Calculated properties

LiAgSn2Te3 [R3m] / PBE / ρ_calc: 5.93 g/cm³ / signed distance to the hull of all other phases (positive above): 13 meV atom⁻¹ / cohesive energy of the solid: 2.92 eV per atom
hexagonal TlCa2 [P63/mmc, no. 194] / r2SCAN / cell volume per atom: 31.5 Å^3/atom
rhombohedral Cd6KAs4 [R-3m, no. 166] / r2SCAN / ΔHf: -0.24 eV per atom
tetragonal ZnNaBN2 [I-4m2, no. 119] / HSE06 / cell volume per atom: 12.0 Å^3/atom
tetragonal PtRuHf2As2 [P-4m2, no. 115] / PBE / ρ_calc: 11.50 g/cm³ / signed distance to the hull of all other phases (positive above): 73 meV atom⁻¹ / cohesive energy of the solid: 5.97 eV per atom / density of states at the Fermi energy: 0.04 per eV per atom
rhombohedral Pb2K2O3 [R-3m, no. 166] / HSE06 / calculated band gap Eg: 2.37 eV
rhombohedral Lu2HBr2 [R-3m, no. 166] / r2SCAN+rVV10 / ΔHf: -1.24 eV per atom
LiSm(CO3)2 [R-3] / HSE06 (remark: 4f levels left out) / calculated smallest valence-to-conduction band separation at the same k-point: 6.74 eV
orthorhombic Zn2NiLi6Si3 [Imm2, no. 44], wavelength: 555, thickness: 10 / PBEsol / absolute reflectance anisotropy between polarizations at 555 nm: 6 points
SrSnO3 [R-3] / r2SCAN+rVV10 / cell volume per atom: 14.6 Å^3/atom [experiment: SrSnO3 (Pnma): volume 13.07 Å³/atom (diffraction)]
CaLuBe2B2 [P-6m2] / r2SCAN / transparency bandwidth above the lowest plasmon energy: 0.00 eV / photon-energy span of the hyperbolic band: 0.13 eV / C*ab: 1 / lightness index L*: 84 / a* value: 1 / b* color value (+ yellow, − blue): 0.00
PaAs2 [P4/nmm] / r2SCAN / plasma energy ħω_p (r2SCAN): 3.78 eV / 300 K resistivity of 8-nm-wide square nanowires calculated with the r²SCAN functional: 40.3 μΩ cm / r2SCAN electron-phonon resistivity at 77 K in the Ziman approximation: 6.09 μΩ cm / temperature coefficient of the phonon-limited resistivity at room temperature in r2SCAN: 0.349 % per K / Drude momentum relaxation time at room temperature calculated with r²SCAN: 10.7 fs / resistivity ratio of the least conductive to the most conductive direction at the r2SCAN level: 6.8
cubic In2Cu [Fm-3m, no. 225], wavelength: 633, thickness: 10 / r2SCAN, for the best-conducting or the mean polarisation / energy ħω_pl of the lowest plasma resonance (highest-conductivity or mean polarisation): 11.99 eV
trigonal IrLiS2 [P-3m1, no. 164] / HSE06 / calculated band gap Eg: 2.18 eV
monoclinic Lu2CaS4 [C2/m, no. 12] / r2SCAN / ρ_calc: 5.01 g/cm³ / signed distance to the hull of all other phases (positive above): -14 meV atom⁻¹ / cohesive energy of the solid: 5.60 eV per atom [experiment: Lu2CaS4 (orthorhombic, Pnma): density 5.41 g/cm³]
Th7P8 [Fm-3m] / r2SCAN / solar absorptance of a flat surface: 63 % / −ε1/ε2 at 633 nm: 0.00 / reflectivity at 633 nm: 29 % / luminous transmittance in daylight (10 nm film): 50 % / absolute reflectance anisotropy between polarizations at 633 nm: 0 points / plasma frequency anisotropy ωp,mid/ωp,max along the principal axes: 1
zinc-blende AgI / r2SCAN+rVV10 / maximum thickness-mode coupling k_t² for longitudinal bulk acoustic waves: 2.9 % / maximum longitudinal piezoelectric coefficient d33: 20.7 pC/N / highest longitudinal piezoelectric stress constant: 0.26 C m⁻² / maximum piezoelectric voltage constant g33: 320.8 mV m/N / hydrostatic piezoelectric coefficient dh: 0.0 pC/N / largest shear component of the piezoelectric tensor dij: 35.8 pC/N
K2PtAs2S6 [P-3] / HSE06 / calculated smallest valence-to-conduction band separation at the same k-point: 2.11 eV
hexagonal MoWS4 [P-6m2, no. 187] / HSE06 with spin-orbit coupling where it matters, averaged at 300 K / avg. mh* at the HSE06 level: 0.59 m0
GaSiS [R-3m] / r2SCAN+D4 / cell volume per atom: 21.3 Å^3/atom
orthorhombic ZnCd2Te3 [Cmc21, no. 36] / r2SCAN+rVV10 with independent particles and r2SCAN+rVV10's gap / high-frequency dielectric constant ε∞ in the independent-particle approximation: 7.74 / polarization-dependent absorption edge shift: 0.11 eV
orthorhombic Ga3BO6 [Pna21, no. 33] / r2SCAN / electron effective mass m*: 0.35 m0
monoclinic IrI2Cl [C2/m, no. 12] / r2SCAN+rVV10 / static relative permittivity: 6.3
hexagonal Bi2AuAgNa4 [P-6m2, no. 187] / r2SCAN+rVV10 / ρ_calc: 6.45 g/cm³ / signed distance to the hull of all other phases (positive above): 42 meV atom⁻¹ / cohesive energy of the solid: 2.41 eV per atom / density of states at the Fermi energy: 0.03 per eV per atom